First-principles data

hexagonal close-packed osmium by r2SCAN+rVV10 => elastic stiffness constant C33 912 GPa, elastic stiffness constant C44 281 GPa, elastic stiffness constant C66 281 GPa [expt.: C33 = 819.9 GPa (single crystal, 300 K), C44 = 270 GPa (single crystal), C66 = 268 GPa (single crystal)]
cubic perovskite KMnF3 [Pm-3m] by r2SCAN+D4 => Mn spin moment 4.19 μB [expt.: ordered moment = 5 μB (perovskite, for Mn)]
CoLuC₂ [Amm2] by HSE06+D3 => a 3.354 Å, b 4.393 Å, cell parameter along the c axis 5.927 Å [expt.: a = 3.421, b = 4.488, c = 5.989 Å (295 K, powder X-ray diffraction, on the paper's own axes)]
cassiterite (stannic oxide) by revPBE => isotropic modulus of rigidity 82.3 GPa, isotropic Young's modulus 211 GPa, ν (polycrystalline) 0.281, elastic stiffness constant C11 198 GPa, elastic stiffness constant C12 127 GPa, elastic stiffness constant C13 120 GPa [expt.: shear modulus = 101.8 GPa (single crystal, average of measured elastic constants), Young's modulus = 233 GPa, Poisson's ratio = 0.29 (298 K), C11 = 261.7 GPa (cassiterite (rutile structure), 298 K), C12 = 177 GPa (single crystal, ultrasonic pulse superposition), C13 = 155.5 GPa (cassiterite (rutile structure), 298 K)]
zinc gallate spinel by HSEsol (remark: without LO-TO splitting) => top zone-centre optical mode 732 cm⁻¹ [expt.: highest zone-centre phonon = 706 cm⁻¹ (powder, Raman)]
manganese(II) tungstate [P2/c] by DFT-HSE06 => calculated direct gap E_g^dir 3.63 eV
tetragonal PTO [P4mm] by r2SCAN0 => volume 13 Å^3/atom [expt.: volume = 12.68 Å³/atom (298 K, diffraction)]
disilicon dinitride oxide [Cmc2₁] by BLYP => calculated direct gap E_g^dir 4.85 eV
wurtzite AlN [P63mc] by MS2 => volume 10 Å^3/atom [expt.: volume = 10.43 Å³/atom (diffraction)]
Pb₃Y₅ [P6₃/mcm] by rVV10 => volume 30 Å^3/atom
cadmium germanium phosphide chalcopyrite by r2SCAN+D3 => volume 22 Å^3/atom [expt.: volume = 22.15 Å³/atom (diffraction)]
sillenite TiBi₁₂O₂₀ by DFT-PBE => elastic stiffness constant C33 102 GPa, elastic stiffness constant C44 19.5 GPa, elastic stiffness constant C66 19.5 GPa [expt.: C44 = 24 GPa (295 K)]
titanite-type CaSi2O5 [C2/c] by vdW-DF-cx => volume 10 Å^3/atom [expt.: volume = 10.00 Å³/atom (diffraction)]
C15 Rh₂Lu [Fd3̄m] by B3LYP => a 7.506 Å [expt.: a = 7.416 Å (diffraction)]
tetragonal thallium monoselenide by vdW-DF2 => compressional wave velocity v_p 2.12 km s⁻¹, transverse acoustic velocity 1.09 km s⁻¹, T_Debye 111 K [expt.: Debye temperature = 180 K (tetragonal)]
B2 CoAl [Pm-3m] by DFT-r2SCAN => cohesion energy 4.70 eV atom⁻¹
α-bismuth(III) oxide [P2₁/c] by rVV10 => formation energy -1.4 eV atom⁻¹ [expt.: formation enthalpy = -577 kJ/mol (298 K)]
Pt₃Ho [Pm3̄m] by DFT-HSE06 => a 4.069 Å [expt.: a = 4.058 Å (ordered Cu3Au type)]
cristobalite-type BPO4 [I-4] by DFT-r2SCAN => a 4.348 Å, cell parameter along the c axis 6.656 Å [expt.: a = 4.345, c = 6.641 Å (powder, 295 K, X-ray diffraction)]
defect stannite In₂HgTe₄ by r2SCAN+D3 => isotropic modulus of rigidity 15.0 GPa, isotropic Young's modulus 38.4 GPa, ν (polycrystalline) 0.282, elastic stiffness constant C11 42.6 GPa, elastic stiffness constant C12 27.8 GPa, elastic stiffness constant C13 21.3 GPa [expt.: C11 = 43.1 GPa (defect stannite, single crystal, 77 K, ultrasonic), C12 = 25.4 GPa (defect stannite, single crystal, 77 K, ultrasonic), C13 = 21.8 GPa (defect stannite, single crystal, 77 K or room temperature, ultrasonic pulse superposition)]
TaPbSe₂ [P6̄m2] by rVV10 => a 3.510 Å, cell parameter along the c axis 9.550 Å [expt.: a = 3.45, c = 9.35 Å (alpha phase, hexagonal, X-ray diffraction)]
Co₃YB₂ [P6/mmm] by DFT-PBE => Co spin moment 0.00 μB
calcite CaCO3 [R-3c] by RPBE => a 5.097 Å, cell parameter along the c axis 17.704 Å [expt.: a = 4.99, c = 17.06 Å (calcite)]
rock-salt silver(I) bromide [Fm3̄m], based on the r2SCAN crystal structure by PBE0 => calculated direct gap E_g^dir 4.44 eV [expt.: AgBr (phase not stated): smallest direct gap = 4.44 eV (4.2 K, exciton peak plus binding energy, optical absorption)]